Simulation summary

formula  space group  case  theory  remark  calculated band gap [eV]  observed
BaS₂ (barium disulfide)  #140  -  DFT (r2SCAN)  -  1.78  BaS2 (C2/c): band gap = 2.72 eV (nanostructure, diffuse reflectance)
Mg₂CdCuS₄  #160  -  hybrid DFT (HSE06)  -  0.00  -
Na2LaO6I  R-3  +2% biaxial strain in the (11-20) plane  DD-PBE0  -  5.56  -
Sr₃Sc₄O₉  #166  -  TM  -  2.41  -
InBiS2  C2/m  at 8 GPa  DFT (PBEsol)  -  0.00  -
BiSbTe₂Br₂  #6  -  HSE06+D3  -  1.54  -
MnAl (manganese aluminum)  #123  at 10 GPa  PBEsol+SOC  -  0.00  -
ordered Mg₀.₇₅Zn₀.₂₅O  #25  -  DFT (LDA)  -  1.98  -
Li₃CeBi₂  #164  -  hybrid DFT (HSE06)  -  0.28  -
Mg₂Zn₂HfSnO₈  #12  -  DFT (LDA)  -  2.52  -
MnO  P63mc  -  TASK  not the ground state  0.00  MnO (Fm-3m): band gap = 3.6 eV
ordered In₀.₂₅Ga₀.₇₅N  #115  -  OFR2  -  0.82  In0.25Ga0.75N (alloy, wurtzite, P63mc): band gap = 2.71 eV (film, spectroscopic ellipsometry)
Li₂BaSrAs₂  #164  on the lattice of Li2BaSrP2  hybrid DFT (HSE06)  -  1.53  -
ZnMg3SeTe3  Pmm2  -  hybrid DFT (HSE06)  -  2.48  -
GaBNP  P3m1  at 6 GPa  r2SCAN-L  -  0.78  -
In4Al2AsPSb4  C2  at 3 GPa  r2SCAN+rVV10  -  0.62  -
MgAl₂O₄ (magnesium aluminate)  #63  +0.5% uniaxial strain along [001]  DFT (r2SCAN)  -  6.12  -
PbSnSeTe  #166  -  AM05+U+SOC  -  0.17  -
ordered CoSi₀.₇₅Ge₁.₂₅  #215  -  optB88-vdW  -  0.00  -
LuAuO  #129  on the lattice of LaAuO  hybrid DFT (HSE06)  -  0.00  -
Mg₃Ru₂Ag  #123  -  LDA (VWN)  -  0.00  -
zircon-type lutetium orthovanadate  -  +2% uniaxial strain along [110]  hybrid DFT (HSE06)  -  4.48  unstrained LuVO4 (I41/amd): band gap = 3.79 eV (normal-incidence reflectance maximum)
Y₃CuSnSe₇  #173  on the lattice of La3CuSnSe7  rSCAN  -  1.66  -
zinc-blende cadmium sulfide  -  +3% biaxial strain in the (111) plane, other dimensions held  DFT (r2SCAN)  -  1.32  unstrained CdS (cubic, F-43m): band gap = 2.5 eV (direct)